Simulation summary

Calculations on AlGaScN<sub>3</sub> (Imm2) with DFT (PBE) yield a lattice constant a of 3.027 Å, a lattice constant b of 4.387 Å and a lattice constant c of 9.039 Å.

With DFT (PBE), we obtain for a Pb substitutional on In (site 2 of 2) in Ga<sub>2</sub>InN<sub>3</sub> (P3m1) (substituted fraction x = 1/6) a lattice constant a of 3.342 Å, a lattice constant c of 16.55 Å, a mean distance from the doped site to its 4 nearest neighbours of 2.236 Å and a change in volume per atom of 1.362 %.

With DFT (PBEsol), we obtain for a Co substitutional on Pd in Ga<sub>2</sub>PdLi (Fm-3m) (substituted fraction x = 1/8) a lattice constant a of 6.063 Å, a mean distance from the doped site to its 8 nearest neighbours of 2.520 Å and a change in volume per atom of -1.606 %.

With DFT (PBEsol), we obtain for an Au substitutional on Ni (next to 6 Si) in NiWSi (Amm2) (x_Au = 25%) a lattice constant a of 7.662 Å, a lattice constant b of 4.872 Å, a lattice constant c of 8.315 Å, a mean distance from the doped site to its 6 nearest neighbours of 2.445 Å and a change in volume per atom of 6.170 %.

Experiment gives HgPt2Se3 (P-3m1) a = 7.348, c = 5.295 Å (powder X-ray diffraction). Calculations on jacutingaite (HgPt<sub>2</sub>Se<sub>3</sub>) with DFT (r2SCAN) yield a lattice constant a of 7.433 Å and a lattice constant c of 5.396 Å.

Calculations on an ultrathin sheet of WTe<sub>2</sub> with DFT (PBE) yield a lattice constant a of 3.568 Å and a height between the outermost atoms of 3.638 Å.

Measurements on Li2Ca (P63/mmc) find a = 6.26, c = 10.25 Å (MgZn2 type (C14), X-ray diffraction). Calculations on C14 Laves phase Li<sub>2</sub>Ca with DFT (PBEsol) yield a lattice constant a of 6.129 Å, a lattice constant c of 10.01 Å, a density of 1.100 g/cm³, a mean distance to the nearest neighbour of 3.229 Å and a shortest distance between two atoms of 3.041 Å.

Calculations on a Ba substitutional on K (9-fold site) in HgK<sub>4</sub>P<sub>2</sub> (R-3m) (6.25% Ba-doped, under +0.8% (0001) epitaxial strain) with DFT (PBEsol) yield a lattice constant a of 5.654 Å, a lattice constant c of 27.00 Å, a mean distance from the doped site to its 9 nearest neighbours of 3.561 Å and a change in volume per atom of 0.737 %.

Calculations on an Al substitutional on Sn (4-fold site) in SnSi<sub>2</sub>CGe<sub>2</sub> (P3m1) (substituted fraction x = 1/6) with DFT (PBE) yield a lattice constant a of 3.775 Å, a lattice constant c of 19.20 Å, a mean distance from the doped site to its nearest neighbour of 1.958 Å and a change in volume per atom of -2.015 %.

Experiment gives MgB2 (P6/mmm) a density of 2.57 g/cm³. With DFT (PBE), we obtain for MgB<sub>2</sub> (Cmmm) a lattice constant a of 3.075 Å, a lattice constant b of 5.325 Å, a lattice constant c of 3.519 Å, a density of 2.647 g/cm³, a mean distance to the nearest neighbour of 2.014 Å and a mean distance from Mg to its 12 nearest neighbours of 2.499 Å.

When NbO (Pm-3m) is measured, a = 4.21 Å (NaCl type). Calculations on NbO (Pm-3m) with DFT (r2SCAN) yield a lattice constant a of 4.218 Å.

Calculations on an Au substitutional on Co in NiCoFe<sub>2</sub> (P4/mmm) (x_Au = 12.5%) with DFT (PBEsol) yield a lattice constant a of 3.557 Å, a lattice constant c of 3.478 Å, a mean distance from the doped site to its 12 nearest neighbours of 2.567 Å and a change in volume per atom of 2.358 %.

Experiment gives Ni3Mn (Pm-3m) a = 3.59 Å (295 K). Calculations on L12 Ni<sub>3</sub>Mn (Pm-3m) with DFT (PBEsol) yield a lattice constant a of 3.504 Å, a density of 8.920 g/cm³, a mean distance to the nearest neighbour of 2.477 Å and a shortest distance between two atoms of 2.477 Å.

With DFT (r2SCAN), we obtain for IrCoCuAl₃ (P4mm) a lattice constant a of 2.922 Å and a lattice constant c of 8.855 Å.

Calculations on Cd<sub>2</sub>AsI (P3m1) with PBE+D3(BJ) yield a lattice constant a of 4.502 Å, a lattice constant c of 7.565 Å, a density of 5.335 g/cm³, a mean distance to the nearest neighbour of 2.683 Å and a mean spacing of the layers of 7.565 Å.

With DFT (PBEsol), we obtain for GeSiO<sub>4</sub> (P2<sub>1</sub>) a lattice constant a of 4.999 Å, a lattice constant b of 5.037 Å, a lattice constant c of 7.036 Å, a density of 3.087 g/cm³, a mean distance to the nearest neighbour of 1.665 Å and a β of the conventional cell of 90.21 °.